DFT results

Calculations on NbFeF6 (P-1) with r²SCAN+U yield a volume of 14 A^3/atom. When it is measured, the volume is 14.52 Å³/atom (diffraction).
Calculations on Ba3Zr2TeO9 (P-3m1) with DFT-r2SCAN yield a calculated band gap of 2.6 eV.
With DFT-r2SCAN, we obtain for MnCuNaSe2 (P21/m) a mass per unit volume of 4.79 g cm⁻³ and a cohesive energy per atom of 3.50 eV atom⁻¹.
With r²SCAN+rVV10, we obtain for VLiO3 (Cmce) a formation energy from the elements of -2.5 eV atom⁻¹.
Calculations on ferruccite (NaBF4) (Cmcm) with DFT-PBE yield a calculated lowest direct bandgap of 7.99 eV.
Calculations on Mg4N2Se (R-3m) with r²SCANh yield a calculated lowest direct bandgap of 1.84 eV and a mass per unit volume of 3.54 g cm⁻³.
With DFT-HSE06, we obtain for CaWO4 (F-43m) a total magnetic moment per atom of 0.0 Bohr magnetons per atom.
Calculations on Rb2As3 (Fmmm) with DD-r²SCANH with spin-orbit coupling yield a calculated band gap of 1.5 eV.
With PBEsol, on the structure from r²SCAN+U, of the electrons alone, at long wavelengths, we obtain for Fe3KO5 (R32) a n_PBEsol of 3.754 and a PBEsol birefringence of 0.713.
Calculations on V5AlO10 (P-1) with r²SCAN+U yield a calculated lowest direct bandgap of 0.65 eV.
Calculations on IrKGe4 (I4/mcm) with DFT-r2SCAN yield a mass per unit volume of 6.16 g cm⁻³, a signed distance to the hull of all other phases (positive above) of 57 meV atom⁻¹, a cohesive energy per atom of 4.09 eV atom⁻¹ and a density of states at the Fermi level of 0.10 per eV per atom.
With DFT-PBEsol, we obtain for Y2Te3 (R-3m) (compare: structure) a V_PBEsol of 33.22 A^3/atom and a PBEsol formation energy of -1.357 eV atom⁻¹.
Calculations on AlGdF6 (Fm-3m) with DFT-PBE yield a mass per unit volume of 3.70 g cm⁻³, a signed distance to the hull of all other phases (positive above) of -4 meV atom⁻¹ and a cohesive energy per atom of 5.55 eV atom⁻¹.
Calculations on Cs2TlBiF6 (Fm-3m) with DFT-r2SCAN yield a calculated band gap of 3.3 eV.
Calculations on double perovskite Sr2NiTeO6 (C2/m) with DFT-r2SCAN yield a largest atom-resolved magnetic moment of 1.65 μ_B, a saturation magnetic polarisation Js of 0.00 T and an energy of the lowest non-ferromagnetic order relative to the ferromagnetic state of -32 meV per magnetic atom.
Calculations on PdBeKF5 (C2/c) with DFT-r2SCAN yield a largest atom-resolved magnetic moment of 1.36 μ_B, a saturation magnetic polarisation Js of 0.00 T and an energy of the lowest non-ferromagnetic order relative to the ferromagnetic state of -34.9 meV per magnetic atom.